Calculated properties

Calculations on monoclinic SbNbS4 [P2/m] with PBE+D3(BJ) (remark: without LO-TO splitting) yield a maximum zone-center phonon frequency (no LO-TO splitting) of 333 1/cm.
Calculations on monoclinic V2CoNiSi8 [C2/m] with DFT (PBE) yield a formation energy per atom of -0.25 eV per atom.
Calculations on C16 Al2Cu(101) surface (3.7 Å slab) with optB88-vdW yield a surface energy γ of 1.10 J/m2.
With PBE+D3(BJ), we obtain for P at the Te position (site 2 of 4) in monoclinic NbWTe4 [Cm] (1 in every 24 substituted) a ΔE_sub of 0.45 eV.
With DFT (LDA), we obtain for In at the Sn position in rhombohedral ordered Sn0.25Si0.75 [R-3m] (1 in every 8 substituted) (remark: doubtful: it includes the strain energy of another functional's geometry) a ΔE_sub of 0.32 eV.
With EAM (force field), we obtain for tetragonal W2Mo(001) surface [I4/mmm] (18.9 Å slab) a surface energy γ of 3.21 J/m2.
With DFT (PBEsol), we obtain for cubic ordered KBr0.25Cl0.75 [Im-3m] a static dielectric constant ε0 of 8.7.
Calculations on the (110) surface of zinc-blende InSb [F-43m] (4.7 Å film) with revPBE yield an E_vac − E_CBM of 3.60 eV. When it is measured, the electron affinity is 4.59 eV (single crystal, (110) face, photoelectric threshold minus gap).
Calculations on tetragonal BeSnP2(110) surface [I-42d] (9.5 Å slab) with DFT (PBEsol) yield a surface energy γ of 1.01 J/m2.
Calculations on trigonal CdAl2HfO6 [P-3m1] with PBE0@PBE yield a calculated maximum gap around the Fermi energy of 4.137 eV and a calculated E_gap (HOMO-LUMO) of 4.137 eV.
Calculations on Li2SO [P63mc] with DFT (r2SCAN) yield a calculated E_gap of 0.39 eV.
Calculations on rhombohedral Ti2CN(11-20) surface [R-3m] (7.5 Å slab) with DFT (LDA) yield a surface energy γ of 3.68 J/m2.
Calculations on monoclinic Cd6Hg2MgZnTe10 [Pm] with DFT (PBE) yield a formation energy per atom of -0.43 eV per atom.
Calculations on a neutral Se vacancy in a sheet of HfSSe (36-atom cell) with DFT (PBEsol) yield a calculated maximum gap around the Fermi energy of 0.911 eV and a calculated E_gap (HOMO-LUMO) of 0.000 eV.
With DFT (r2SCAN), we obtain for the (11-20) surface of TiNbCN [R3m] (9.2 Å film) a calculated E_gap of 0.00 eV.
With DFT (PBEsol), we obtain for the (001) surface of TiO2 [Pnma] (13.5 Å film) a surface energy γ of 0.79 J/m2. In experiments on TiO2 (rutile, P42/mnm), the mean surface energy is 2.2 J/m² (anhydrous surface).
With DFT (LDA), we obtain for a sheet of 3R-tungsten(IV) sulfide [R3m] (1L nanosheet) (remark: doubtful: it includes the strain energy of another functional's geometry) a formation energy per atom of -0.98 eV per atom.
Calculations on monoclinic In2Ga2AsP3 [Pm] with DFT (PBE) yield an energy relative to the composition-weighted average of InGaP2 and InGaAs2 in their Pmc21 forms of 1.325 meV/atom.
Calculations on a sheet of tetragonal In2SbBi [P4mm] (1L nanosheet) with PBEsol+D3 (remark: doubtful) yield an average DOS within approximately ±0.2 eV of the Fermi level of 0.346 states/eV per atom.
With MACE-MPA-0 (machine-learned potential), we obtain for tetragonal LiCuIn4 [I422] a cell volume per atom of 21.1 Å3/atom.
With PW91, we obtain for triclinic Al5InP3As3 [P1] (remark: doubtful) a conduction-band effective mass of 0.34 m0.
With SevenNet-0+D3(BJ) (machine-learned potential), we obtain for monoclinic YScNb2O8 [P2] a Hill-averaged shear modulus GH of 36.89 GPa, an E_Hill of 98.81 GPa, a highest phonon frequency at q = 0 for the cell used in the calculation of 782.7 1/cm, an isotropic Poisson ratio (VRH) of 0.339, a longitudinal acoustic velocity (polycrystalline average) of 5.490 km/s and a speed of sound (shear waves, polycrystal) of 2.709 km/s.
Calculations on a sheet of TlInI2 with DFT (PBE) (remark: doubtful) yield an E_vac − E_CBM of 2.69 eV.
Calculations on the (11-20) surface of Ga3P2Sb [P3m1] (4.0 Å film) with DFT (PBE) yield a calculated minimum direct energy gap of 1.783 eV. In experiments on Ga3P2Sb (alloy, F-43m), the band gap is 1.7 eV (film, spectroscopic ellipsometry).